Simulation summary

| Compound | Space group | Case | observed | Functional | Remark | Result |
|---|---|---|---|---|---|---|
| Hf2TiTe6 | P-3m1 | -2% biaxial strain in the (0001) plane | - | r2SCAN+D3(BJ) | - | strain component in the direction normal to (0001) 1.265 % |
| MgCd4ZnS6 | P3m1 | - | - | PET-MAD-S 1.6 (machine-learned potential) | - | Voigt–Reuss–Hill shear modulus 17.77 GPa; E_VRH 48.62 GPa; single-crystal elastic constant C11 84.19 GPa; single-crystal elastic constant C12 50.71 GPa; single-crystal elastic constant C13 45.39 GPa; single-crystal elastic constant C33 102.6 GPa |
| Sn₄Sr | I4/mmm | - | Sn4Sr (Cmcm): volume = 28.32 Å³/atom (293 K, diffraction) | PET-MAD-S 1.6 (machine-learned potential) | - | cell volume per atom 31.8 A^3/atom |
| Al₂Nb₃ | P4/mbm | - | - | optB88-vdW | - | N(E) within ~0.2 eV of EF 0.413 states/eV per atom |
| MnPt5 | Cmmm | - | - | r2SCAN | without LO-TO splitting | highest Γ-point phonon frequency 216 cm^-1 |
| PtRu₂Ta | I4̄m2 | - | - | PBEsol | - | N(E) within ~0.2 eV of EF 0.657 states/eV per atom; ⟨vF⟩ 3.964 10⁵ m/s; Voigt–Reuss–Hill shear modulus 172.5 GPa; E_VRH 435.7 GPa; single-crystal elastic constant C11 450.8 GPa; single-crystal elastic constant C12 252.6 GPa |
| Mg5S4Te | R3m | - | - | rVV10 | doubtful: it includes the strain energy of another functional's geometry | formation enthalpy -1.41 eV/atom |
| Al₄P₃As | P4̄m2 | - | - | OFR2 | - | directional harmonic mean hole mass ⟨1/mh*⟩⁻¹ 0.356 m0 |
| Ni₂Ge | P6₃/mmc | -1% (112̄0) biaxial strain | - | r2SCAN | without LO-TO splitting | highest Γ-point phonon frequency 301 cm^-1 |
| MoPtS3Te | P3m1 | - | - | r2SCAN+rVV10 | without LO-TO splitting | highest Γ-point phonon frequency 350 cm^-1 |
| Si₃C | P4̄m2 | -0.8% (001) biaxial strain | - | HSE06 | - | theoretical E_gap 0.00 eV |
| MgCdCu4O6 | Pmm2 | - | - | AM05 | - | N(E) within ~0.4 eV of EF 0.329 states/eV per atom |
| VCu₂LiSe₃S | Cm | - | - | LDA | - | cell volume per atom 21.1 A^3/atom |
| Cs2PdH6 | Fm-3m | - | - | r2SCAN | - | conduction-band effective mass 0.95 m0 |
| fluorite-type FeSi₂ | - | +3.6% biaxial strain parallel to (001), zero out-of-plane strain | - | LDA | doubtful: differences from other cells or methods may come from unequal k-meshes, smearings or other settings; without LO-TO splitting | highest Γ-point phonon frequency 290 cm^-1 |
| LiO | P6̄m2 | pressure: 4 GPa | LiO (P63/mmc) at ambient pressure: volume = 8.47 Å³/atom (diffraction) | WC | - | cell volume per atom 7.9 A^3/atom |